Formula; Symmetry; Case; experiment; Functional; Remark; Result
CoAl3; No. 123; +1.6% biaxial strain in the (001) plane; -; r2SCAN+rVV10; -; "density of electronic states g(E) within roughly 0.2 eV on either side of the Fermi level 0.436 states/eV per atom; avg. Fermi velocity vF 5.825 10⁵ m/s; energy difference ΔE with respect to the unstrained lattice 5.075 meV per atom; mean in-plane normal stress in the tension-positive convention 3.614 GPa"
VMoC2; No. 123; -; -; DFT (LDA); -; V/N 9.4 Å3/atom
ordered Cd0.5Zn0.5Te; No. 156; -; -; PET-OMAD-S (machine-learned potential); -; V/N 31.1 Å3/atom
zircon (ZrSiO4); -; +1.5% uniaxial strain along [001], other dimensions held; -; PBE0@PBE; -; computed smallest direct gap 7.920 eV
cubic ReO3; -; started as Im-3; formation enthalpy -610.9 kJ/mol (cubic, 298 K); DFT (LDA); -; enthalpy of formation -1.95 eV atom⁻¹
Nd2Se3; No. 164; -; Nd2Se3 (I-43d): formation enthalpy -941.4 kJ/mol; SevenNet-0 (machine-learned potential); -; enthalpy of formation -1.82 eV atom⁻¹
Sc2YGaN4; No. 47; -; -; DFT-PBEsol; -; lowest optical phonon frequency at Γ (imaginary shown as negative) -117.9 1/cm
KYGa2Sb2; No. 25; -; -; DFT-PBE; -; density of electronic states g(E) within roughly 0.2 eV on either side of the Fermi level 0.354 states/eV per atom
Na2CoSe2O8; C2/c; -; -; PBE+U; -; maximum local spin moment 2.760 μB
Ag2CuSn; Pmn21; -; -; PET-OMAD-S (machine-learned potential); -; enthalpy of formation 0.01 eV atom⁻¹
ZrNiSi2; No. 31; +0.75% biaxial strain in the (100) plane; -; SevenNet-0 (machine-learned potential); -; V/N 14.5 Å3/atom
InTe; -; 2D form; -; DFT-PBE; -; "lattice parameter a 4.375 Å; average distance from each atom to its closest neighbor 2.851 Å; out-of-plane distance between the outermost atoms 5.600 Å; shortest In–neighbor distance in the first coordination shell 2.820 Å; longest In–X distance (X = first-shell neighbor) 2.883 Å"
KLaTi2O6; No. 121; -1% uniaxial strain along [001]; -; DFT-PBEsol; -; mean strain normal to the load axis 0.301 %
GeSi2N4; R3m; -; -; DFT-PBEsol; -; static k value 13.3
Ag2TeO3; No. 12; -; -; DFT-PBEsol; doubtful; hole conductivity effective mass (directional harmonic mean) 1.096 m₀
Pb2HfSnO6; No. 87; +1.6% biaxial strain in the (100) plane; -; SevenNet-l3i5 (machine-learned potential); -; V/N 14.3 Å3/atom
Ag2BiPO6; No. 146; -2.4% uniaxial strain along [0001]; -; DFT (LDA); -; V/N 12.0 Å3/atom
WZrS2Se2; No. 156; -; -; rev-vdW-DF2; -; enthalpy of formation -0.98 eV atom⁻¹
ScPdSn; No. 216; on the lattice of ThPdSn; -; DFT-r2SCAN; -; "average distance from each atom to its closest neighbor 2.935 Å; ⟨d⟩ from the Sc site to its 4 NNs 2.935 Å"
In4PAs2Sb; Amm2; -; -; GFN1-xTB (tight binding); -; lowest optical phonon frequency at Γ (imaginary shown as negative) -40.14 1/cm
Bi2Se3; -; 2D form; -; DFT-HSE06; -; CBM depth below vacuum 5.00 eV
PbSrZrSnO6; P4/mmm; -; -; HSE06@PBE; -; computed smallest direct gap 4.022 eV
KLaSn2O6; No. 123; -; -; DFT-PBE; -; "stiffness matrix element C33 271.4 GPa; stiffness matrix element C44 75.02 GPa; Poisson's ratio (Voigt–Reuss–Hill average) 0.256; vL (polycrystal) 6.408 km/s; isotropic aggregate VS 3.669 km/s; elastic Debye temperature θD 505.3 K"
TaVO5; No. 12; -; TaVO5 (Pnma): volume 16.19 Å³/atom (diffraction); PET-OMat-S (machine-learned potential); -; V/N 16.9 Å3/atom